Calculated properties

DFT-PBE predicts that intermetallic Au3Zn (1 1 1) [#221] (7.0 Å slab) has a vacuum work function of 4.91 eV. rVV10 gives an atomically thin sheet of niobium tungsten telluride (NbWTe4) [#8] (2 layers thick) a vacuum work function of 5.10 eV. DFT-PBE predicts that L10 NiFe (1 0 1) (12.3 Å slab) has a vacuum work function of 4.87 eV. DFT-PBEsol predicts that gamma′-Ni3Al (1 1 1) [#221] (4.1 Å slab) has a vacuum work function of 4.96 eV. DFT-PBEsol gives the (100) surface of RuO2 [P42/mnm] (6.7 Å film) a vacuum work function of 5.66 eV. When RuO2 (P42/mnm) is measured, the work function is 4.9 eV. WC gives the (100) surface of RuNiSi2 [P21] (13.7 Å film) a vacuum work function of 4.44 eV. DFT-PBEsol gives alpha-Ti (11-20) (8.8 Å slab) a vacuum work function of 2.62 eV. Measurements on Ti (P63/mmc) find a work function of 4.33 eV. DFT-PBEsol predicts that the (1 0 0) face of titanium platinum silicide (TiPtSi2) [#31] (8.1 Å slab) has a vacuum work function of 4.46 eV. DFT (LDA) gives a slab cut parallel to the (100) plane of calcium palladium arsenide (CaPd2As2) (thickness: approx. 9 Å, indexing: ordered cell) a vacuum work function of 4.41 eV. TPSS gives an atomically thin sheet of graphite (C) [#194] (1-layer-thick film) (remark: doubtful) a vacuum work function of 4.11 eV. In the lab, C (graphene monolayer, P63/mmc) shows a work function of 4.47 eV (monolayer, UPS). DFT-PBE predicts that the (100) surface of ScInGaN3 [P21/m] (11.1 Å film) has a vacuum work function of 5.02 eV. PBEsol+D3(BJ) predicts that intermetallic Au3Cd2 (0 0 1) [#12] (4.7 Å slab) has a vacuum work function of 4.34 eV. DFT-PBEsol gives Cl substituting for S in a sheet of TaSSe (1 in 12) a vacuum work function of 5.03 eV. TPSS predicts that Cd3SSe2 (0 0 1) [#71] (17.7 Å slab) has a vacuum work function of 4.96 eV. DFT-PBE gives the (11-20) face of nickeline (NiAs) (3.6 Å slab) a vacuum work function of 4.61 eV. DFT (LDA) predicts that intermetallic CaHfPt2 (0 1 0) [#38] (10.1 Å slab) has a vacuum work function of 3.66 eV. DFT-PBE gives intermetallic WMo (0 1 0) [#65] (13.5 Å slab) a vacuum work function of 4.63 eV. DFT (r2SCAN) gives beta-tin Si (0 0 1) [#141] (10.6 Å slab) a vacuum work function of 4.44 eV. Experimentally, Si (Fd-3m) has a work function of 4.85 eV (single crystal, (001) face, 2x1 reconstructed clean surface). DFT-PBEsol gives a slab cut parallel to the (311) plane of Rh (t ≈ 11 Å, outermost Rh atoms replaced with Pt) a vacuum work function of 5.42 eV. DFT-PBEsol predicts that D022 VAl3 (1 0 0) (3.8 Å slab) has a vacuum work function of 4.44 eV. DFT (LDA) predicts that the (001) surface of rock-salt TiC [Fm-3m] (8.7 Å film) has a vacuum work function of 4.86 eV. As measured, the (001) surface of TiC (Fm-3m) has a work function of 3.8 eV ((001) face, experiment quoted from Oshima et al.). DFT (r2SCAN) predicts that the (1 0 1) face of strontium cobalt arsenide (SrCo2As2) [#139] (3.8 Å slab) (remark: doubtful) has a vacuum work function of 4.47 eV. DFT-PBE predicts that intermetallic NiCu (11-20) [#187] (4.9 Å slab) has a vacuum work function of 4.50 eV. LDA+SOC predicts that AlB2-type TaB2 (11-20) (9.3 Å slab) has a vacuum work function of 5.04 eV. Measurements on TaB2 (P6/mmm) find a work function of 4.09 eV (298 K).